kesterite ZnAg2SiSe4, -1% uniaxial strain along [100] by PBEsol+D3(BJ) → computed smallest direct gap 0.673 eV
tetragonal CuCo3 [I4/mmm, no. 139], +0.8% biaxial strain in the (110) plane by DFT (PBEsol) → lattice constant a 3.507 Å, lattice constant c 7.047 Å, density 9.208 g/cm³, mean distance to the nearest neighbour 2.462 Å, shortest distance from Co to its first shell of neighbours 2.462 Å, longest distance from Co to its first shell of neighbours 2.498 Å
rhombohedral GaInO3 [R3c, no. 161], +1% biaxial strain in the (10-10) plane by DFT (PBEsol) → volume 11 Å³ per atom; vs observed: unstrained GaInO3 (P63/mmc): volume 11.42 Å³/atom (diffraction)
Pd3Ag3Sn2 [Pmm2] by DFT (PBEsol) → formation energy -0.3 eV per atom
SnGeSSe, free-standing 2D crystal, +2% biaxial strain in its plane by HSEsol (remark: doubtful) → electron affinity 3.7 eV
cubic ordered Mg0.5Zn0.5 [Pm-3m, no. 221], at 5 GPa by r2SCAN meta-GGA → volume 16 Å³ per atom
Cd4Sn3Pb [I-42m] by r²SCAN+SOC → computed band gap 0.0 eV
orthorhombic Ru3W [Pmmm, no. 47] by DFT (PBEsol) → formation energy 0.1 eV per atom